Calculated properties

V2Cr2C3 in C2/m by r2SCAN → states at the Fermi level 0.64 per eV per atom
MgW4O12 in P1 by r2SCAN+U (remark: One compound that might be among its lowest competing phases, W8O21 (from the Materials Project, space group Pbam, with 116 atoms in its primitive cell), went uncalculated, so the energy above the hull may be too low) → energy above hull 79 meV/atom